Calculated properties

HSE06 gives Cd2TeSe in P-4m2 (-1.5% biaxial strain in the (001) plane) a theoretical band-gap energy of 1.24 eV.

AM05 gives MgCdHF3 in Cmcm, No. 63 (+0.5% isotropic strain within the (001) plane) a theoretical band-gap energy of 4.16 eV.

In experiments on Ga0.2In0.8As (alloy, zinc blende, F-43m), the band gap is 0.51 eV (film, 300 K, photoluminescence). PBEsol predicts that ordered Ga0.2In0.8As in Cm, No. 8 has a theoretical band-gap energy of 0.00 eV.

rev-vdW-DF2 predicts that ZnGeO2 in C2/m, No. 12 (under 6 GPa) has a theoretical band-gap energy of 1.12 eV.

r2SCAN predicts that NiAg11Sn3Sb in Pm, No. 6 (-3% equibiaxial strain in (100), other strain components zero) has a theoretical band-gap energy of 0.00 eV.

r2SCAN+rVV10 gives Li2TaVO6 in R-3, No. 148 a theoretical band-gap energy of 1.62 eV.

HSE06@PBE predicts that ZrWO5 in I4mm, No. 107 has a theoretical band-gap energy of 3.19 eV.

optB88-vdW gives Pb3S2Se in Immm, No. 71 (under uniaxial strain of +1.5% in the [100] direction, other dimensions fixed) a theoretical band-gap energy of 0.58 eV.

r2SCAN gives PbGeSi2O8 in P3m1 a theoretical band-gap energy of 1.88 eV.

HSE06 gives LuInN2 in P4/mmm, No. 123 a theoretical band-gap energy of 0.72 eV.

r2SCAN+D3(BJ) gives WReSe3Te in P3m1, No. 156 (under 6 GPa) a theoretical band-gap energy of 0.00 eV.

PBE gives HfVO4 in Cmmm, No. 65 (-0.5% uniaxial strain parallel to [001]) a theoretical band-gap energy of 0.00 eV.

HSE06 predicts that Cd3Se2Te in P-3m1, No. 164 has a theoretical band-gap energy of 0.00 eV.

Experimentally, SiO2 (amorphous, fused silica) has a band gap of 9.0 eV (298 K). PBE0@PBE predicts that β-quartz SiO2 has a theoretical band-gap energy of 8.14 eV.

PBEsol gives AuCuO2 in R-3m a theoretical band-gap energy of 0.00 eV.

PBE gives Sb2TiScO6 in Pmm2, No. 25 a theoretical band-gap energy of 0.00 eV.

PBEsol predicts that PbSi6C in P1, No. 1 has a theoretical band-gap energy of 0.00 eV.

PBE0@PBE predicts that NaTlSb2S4 in C2/m has a theoretical band-gap energy of 1.30 eV.

When HfO2 (phase not stated) is measured, the band gap is 5.8 eV (approximate). HSE03 predicts that cubic HfO2 in Fm-3m, No. 225 has a theoretical band-gap energy of 5.24 eV.

GW (G0W0@PBE) gives Al2PSb in P3m1 (-1.5% uniaxial strain along [11-20]) a theoretical band-gap energy of 1.01 eV.

rSCAN gives ScTi3N4 in Pm-3m a theoretical band-gap energy of 0.00 eV.

HSE06 gives Ga2SiTe in P3m1 (+1% biaxial strain in the (0001) plane) a theoretical band-gap energy of 0.15 eV.

In the lab, HfSe2 (P-3m1) shows a band gap of 1.1 eV. HSE06 predicts that 1T-HfSe2 in P-3m1 has a theoretical band-gap energy of 0.92 eV.

HSE06 gives B2AsSb in P-4m2, No. 115 (-1% isotropic strain within the (001) plane) a theoretical band-gap energy of 1.39 eV.